Computed values

1. CdRh2O4 [Fd-3m]: DFT (PBE) calculated smallest direct gap 0.775 eV
2. hexagonal SiO₂ [P6₂22], under an applied pressure of 6 GPa: CHGNet 0.3.0+D3(BJ) (machine-learned potential) cell volume per atom 13.2 Å^3/atom [experiment: SiO2 (P6222) at ambient pressure: volume 13.23 Å³/atom (diffraction)]